Computed values

Formula & Space group & Case & Theory & Remark & Result & expt. \\
\hline
V2Cr2C3 & No. 12 & - & AM05 & - & density of electronic states g(E) within roughly 0.2 eV on either side of the Fermi level 0.656 states/eV per atom & - \\
BeCd6Te7 & No. 146 & - & DFT-HSE06 & - & theoretical band-gap energy 1.8 eV & - \\
CaInAlF6 & No. 149 & - & rMS-RPBEl & - & electron band mass 1.04 m_e & - \\
SmGd2AlN & No. 123 & - & DFT-PBEsol & - & density of electronic states g(E) within roughly 0.2 eV on either side of the Fermi level 1.958 states/eV per atom; near-EF spin polarization 73.50 %; maximum local spin moment 6.888 μ_B & - \\
Pb2ZnO2Cl2 & C2/m & - & mBJ & - & electron band mass 0.53 m_e & - \\
Sb2As2Te3 & No. 6 & at 1.5 GPa & OFR2 & - & theoretical band-gap energy 0.0 eV & - \\
P4Se2S3 & No. 15 & - & rev-vdW-DF2 & - & electron band mass 0.52 m_e & - \\
ordered LaRuSn0.5Si0.5 & No. 99 & - & OFR2 & - & density of electronic states g(E) within roughly 0.2 eV on either side of the Fermi level 0.840 states/eV per atom & - \\
ZrO2 & C2/m & - & DFT-r2SCAN & - & theoretical density 4.584 g/cm³; nearest-neighbor distance averaged over all atoms 2.008 angstrom; unit-cell edge length a 13.27 angstrom; b-axis length 3.987 angstrom; lattice parameter c 7.063 angstrom; conventional unit cell angle β 107.2 deg & ZrO2 (phase not stated): density = 5.8 g/cm³ (fused material) \\
thortveitite (scandium disilicate) & - & at 10 GPa & evGW0@r2SCAN & - & theoretical min. direct gap 8.184 eV; median optical excitation energy 14.24 eV & - \\
Ge3S4Te2 & No. 164 & - & r2SCAN+rVV10 & - & density of electronic states g(E) within roughly 0.2 eV on either side of the Fermi level 0.495 states/eV per atom & - \\
BiSeI & P21/m & +0.5% biaxial strain in the (100) plane & LAK & - & theoretical min. direct gap 1.987 eV & BiSeI (Pnma): smallest direct gap = 1.39 eV (film, room-temperature photoluminescence peak) \\
Mn2CoMg & No. 216 & - & SevenNet-0 (machine-learned potential) & not the ground state & lowest optical phonon frequency at Γ (imaginary shown as negative) 141.6 cm-1 & - \\
CrAg5 & No. 12 & - & SevenNet-0 (machine-learned potential) & - & formation energy 0.2 eV/atom & - \\
Ta5Fe4Co & P4/mmm & - & PBEsol+SOC & - & magnetization M 0.5 μ_B/atom & - \\
Fe7Rh3PdNi3 & No. 99 & - & PET-OMat-S (machine-learned potential) & - & lowest optical phonon frequency at Γ (imaginary shown as negative) 43.77 cm-1 & - \\
HfRe2S3Se2Te & No. 8 & -2.4% biaxial strain in the (001) plane & r2SCAN+rVV10 & doubtful & electron band mass 1.34 m_e & - \\
WFe2Zn & P4/mmm & - & PET-OMat-S (machine-learned potential) & doubtful: it relaxed to a cell whose proportions differ from the given one's by over 8% & formation energy 0.1 eV/atom & - \\
Hf4InC2Sb & No. 187 & - & DFT-r2SCAN & - & reflectivity R(λ = 589 nm) 50.55 %; refractive index at 589 nm 2.552; absorption index k at 589 nm 2.833; refractive index at 193 nm 1.814; absorption index k at 193 nm 2.190 & - \\
Zr2B3 & No. 63 & +2% uniaxial strain along [001], other dimensions held & DFT-PBEsol & - & density of electronic states g(E) within roughly 0.2 eV on either side of the Fermi level 0.402 states/eV per atom; strain energy 6.890 meV atom⁻¹; applied uniaxial stress (σ > 0 for tension) 9.599 GPa & - \\
Fe3Pt12Cu & No. 123 & - & DFT-PBEsol & not the ground state; without LO-TO splitting & highest Γ-point phonon frequency 214 cm-1 & - \\
Pd2Sn3 & No. 194 & -3% biaxial strain in the (10-10) plane & DFT-r2SCAN & - & lattice parameter c 12.73 angstrom; theoretical density 8.978 g/cm³; nearest-neighbor distance averaged over all atoms 2.716 angstrom; min. Sn–1NN distance 2.683 angstrom; d_max from Sn to its first coordination shell 3.553 angstrom; out-of-plane strain ε⊥ for the (10-10) orientation 3.951 % & - \\
AuInS2 & P42/m & - & DFT-PBEsol & doubtful: it relaxed to a cell whose proportions differ from the given one's by over 8%; without LO-TO splitting & highest Γ-point phonon frequency 340 cm-1 & - \\
CoPd & No. 51 & - & DFT (LDA) & - & density of electronic states g(E) within roughly 0.2 eV on either side of the Fermi level 1.104 states/eV per atom; Fermi-surface average of vF 2.670 10⁵ m/s; near-EF spin polarization -76.04 %; maximum local spin moment 1.829 μ_B & CoPd (alloy, Fm-3m): ordered moment = 2 μB (for Co, neutron diffuse scattering) \\
Cr3Ru & No. 63 & - & PBEsol+DMFT & - & theoretical band-gap energy 0.0 eV & Cr3Ru (Cr3Si type, Pm-3n): band gap = 0 eV (a metal, no gap) \\
HfFe4Al & No. 216 & spins up-up-down-down & DFT (LDA) & - & magnetization M 0.0 μ_B/atom & - \\
FeNi & R-3m & - & MACE-MPA-0 (machine-learned potential) & - & E − E(CsCl-type) -45.76 meV atom⁻¹ & - \\
YLuAu4O8 & I-4 & - & DFT-r2SCAN & - & cell volume per atom 13 Å3/atom & - \\
ordered GaP0.5As0.5 & No. 8 & +1% biaxial strain in the (010) plane & DFT-r2SCAN & without LO-TO splitting & highest Γ-point phonon frequency 360 cm-1 & - \\
Fe6Pt5Ni & No. 71 & +1% biaxial strain in the (100) plane & DFT-PBEsol & - & cell volume per atom 13 Å3/atom & - \\
ordered Cs0.5K0.5NaTe & No. 119 & - & DFT-PBEsol & - & hole effective mass (harmonic mean over directions) 0.956 m_e; ΔE relative to the P4mm configuration -3.300 meV atom⁻¹ & - \\
La2FeCoO6 & R-3 & - & SCAN & doubtful: it includes the strain energy of another functional's geometry & formation energy -2.8 eV/atom & - \\